DFT results

formula, space group, system, measured, method, calculated smallest direct gap [eV]
SnO2, No. 154, -, SnO2 (P42/mnm): band gap 3.6 eV (n-type), DFT-PBE, 1.848
Rb6Cl5Br, No. 65, lattice fixed to that of Cs6Cl5Br, -, DFT-PBEsol, 3.976
LuYO3, P3m1, +1% biaxial strain in the (0001) plane, -, hybrid DFT (HSE06), 6.061
rutile TiO2, P42/mnm, -3% biaxial strain in the (001) plane, "unstrained TiO2 (rutile, P42/mnm): smallest direct gap 3.2 eV", DFT (r2SCAN), 2.265
GeZn2O3, No. 8, -, -, r²SCAN+rVV10, 1.982
ordered Mg0.5Zn0.5S0.75Se0.25, No. 156, (10-10) in-plane biaxial strain of +0.8%, -, HSE06@PBE, 2.931
MgZnSe2, P3m1, +0.8% biaxial strain in the (0001) plane, -, PBE0@PBE, 3.333
SnSiO4, F-43m, -, -, GW (G0W0 from PBE), 5.878
Al4Te2SeS, -, sheet, -, DFT-PBE, 1.379
ordered Sn0.75Si0.25O2, No. 71, -, -, HSE06@PBE, 3.341
ordered Ge0.5Si2.5N4, No. 166, (0001) in-plane biaxial strain of +2.4%, -, HSE06@PBE, 3.254
BiSb3Se2Te4, -, sheet, -, hybrid DFT (HSE06), 1.341
Ge2HfSiN4O2, No. 1, -, -, HSE06@PBE, 4.264
ordered In0.5Ga0.5S0.5Se0.5, No. 187, under uniaxial strain of -2% in the [0001] direction, -, HSE06@PBE, 1.188
CO2, C2, -, -, DFT-PBEsol, 7.608
hexagonal BN, -, under uniaxial strain of +1.6% in the [1-100] direction, "BN (hexagonal (h-BN), P63/mmc): smallest direct gap 6.4 eV (film, 300 K, photocurrent spectroscopy)", DFT (r2SCAN), 4.090